Computed values

C6H2Br2N2O (P212121)
functional: GW (G0W0@PBEsol)
computed bandgap: 4.08 eV

Y2H2BrI3 (P3m1, #156), P3m1 site ordering, fraction of unlike pairs = 20%
functional: HSE06+D3
computed bandgap: 3.89 eV

Fe3Ni7 (C2/m)
functional: DFT (PBEsol)
magnetization M: 1.25 μ_B/atom
experiment: Fe0.3Ni0.7 (alloy, Fm-3m): saturation moment per atom 1.26 μB (magnetisation)

Ca2OSe (P4/nmm)
functional: hybrid DFT (HSE06)
computed lowest direct band-gap energy E_dir: 3.552 eV

RuO4 (ruthenium tetroxide) (C2/c, #15), ε_[100] = -1.5%, uniaxial
functional: MACE-MPA-0+D3(BJ) (machine-learned potential)
volume: 15.4 Å3/atom

TiTa2Sr3O9 (P-3m1, #164)
functional: SevenNet-l3i5 (machine-learned potential)
C44: 88.22 GPa
Poisson's ratio (Hill): 0.307
longitudinal wave velocity of the polycrystalline aggregate: 6.138 km s⁻¹
polycrystalline transverse sound velocity: 3.237 km s⁻¹
Debye temperature derived from elastic moduli: 456.8 K

Mg2Sr2SiGe (Ima2, #46)
functional: DFT (PBEsol)
volume: 25.4 Å3/atom

CdZnTe2 (P-4m2, #115), ε_[110] = -3%, uniaxial
functional: DFT (r2SCAN)
CBM effective mass: 0.10 m0

NaBiS2 (Cmmm)
functional: LAK
reciprocal of the direction-averaged inverse hole effective mass: 0.973 m0

BiSnPd2Au (P3m1, #156)
functional: WC
density of states within about 0.2 eV of the Fermi energy: 0.487 states/eV per atom

Nb2Pd2GeSi (Pmc21)
functional: PET-OMat-S (machine-learned potential)
E_f: -0.61 eV atom⁻¹

Au2Cs4PSb (Amm2, #38)
functional: PET-OMat-S+D3(BJ) (machine-learned potential)
volume: 37.6 Å3/atom

TaZr4N4 (I4/m, #87)
functional: DFT (PBEsol)
E_f: -1.71 eV atom⁻¹

In2SnGeGa2Se6 (Amm2)
functional: hybrid DFT (HSE06)
density of states within about 0.4 eV of the Fermi energy: 0.303 states/eV per atom

Tl2NiF6 (P-3m1, #164), constrained to the PdTl2F6 lattice
functional: DFT (r2SCAN)
B0: 19 GPa

Au2In2S3Te (C2)
functional: hybrid DFT (HSE06)
E_f: -0.37 eV atom⁻¹

Al2YInN4 (P3m1, #156), +3% biaxial strain parallel to (0001), zero out-of-plane strain
functional: M06-2X
computed lowest direct band-gap energy E_dir: 4.892 eV

SnNiMn (P63/mmc, #194)
functional: DFT (r2SCAN)
B0: 108 GPa

C20H16Br2 (P-1), at 4.5 GPa
functional: rVV10
reciprocal of the direction-averaged inverse hole effective mass: 1.974 m0

W2SnO8 (P-3m1, #164)
functional: r2SCAN+rVV10
remark: doubtful: it includes the strain energy of another functional's geometry
E_f: -2.10 eV atom⁻¹

A15 PdV3 (Pm-3n, #223)
functional: DFT (PBEsol)
Poisson's ratio (Hill): 0.327
longitudinal wave velocity of the polycrystalline aggregate: 6.398 km s⁻¹
polycrystalline transverse sound velocity: 3.246 km s⁻¹
Debye temperature derived from elastic moduli: 456.0 K

SnC (tin carbide) (P63mc, #186), ε_[11-20] = -1.6%, uniaxial
functional: DFT (PBEsol)
CBM effective mass: 0.09 m0

GaIn4AsSb4 (Cm)
functional: DFT (r2SCAN)
E_f: -0.26 eV atom⁻¹

Hg8Te3Se5 (Cm, #8)
functional: r2SCAN+rVV10
E_f: -0.15 eV atom⁻¹

Sr2SnO4 (strontium orthostannate) (P21/c, #14), ε_[010] = +1.6%, uniaxial
functional: DFT (r2SCAN)
computed bandgap: 3.00 eV
experiment: unstrained Sr2SnO4 (Cmce): optical gap 4.6 eV (roughly, at an unstated temperature, by optical absorption)

MgBaO2 (P4/nmm, #129)
functional: DFT (LDA)
remark: doubtful: it includes the strain energy of another functional's geometry
E_f: -2.92 eV atom⁻¹

Ir6Y2B (Fm-3m, #225), -1% biaxial strain parallel to (001)
functional: hybrid DFT (HSE06)
density of states within about 0.2 eV of the Fermi energy: 0.333 states/eV per atom
elastic strain energy: 4.286 meV per atom
mean biaxial stress (tension positive): -4.620 GPa

Mo3NbSe6Te2 (P3m1, #156), +1.6% biaxial strain parallel to (0001)
functional: r2SCAN+D3(BJ)
lattice parameter a: 3.453 Å
c-axis lattice parameter: 26.21 Å
ρ: 6.811 g/cc
mean nearest-neighbour (NN) spacing: 2.591 Å
min. Mo–1NN distance: 2.546 Å
longest Mo–X distance (X = first-shell neighbor): 2.715 Å

LaAu2GeSb (P4/nmm)
functional: hybrid DFT (HSE06)
remark: doubtful: it includes the strain energy of another functional's geometry
E_f: -0.64 eV atom⁻¹

MnPd (P4/mmm), at 6 GPa
functional: PBEsol+SOC
remark: not the ground state; doubtful: the average over energy may be far from the value at the Fermi level itself, and can even change the other way
density of states within about 0.2 eV of the Fermi energy: 0.518 states/eV per atom

CdTeMoO6 (P21212, #18)
functional: hybrid DFT (HSE06)
computed lowest direct band-gap energy E_dir: 4.410 eV
experiment: CdTeMoO6 (tetragonal, P-421m): band gap 3.59 eV

HfZn2Se4 (I-42m, #121)
functional: DFT (LDA)
computed lowest direct band-gap energy E_dir: 1.638 eV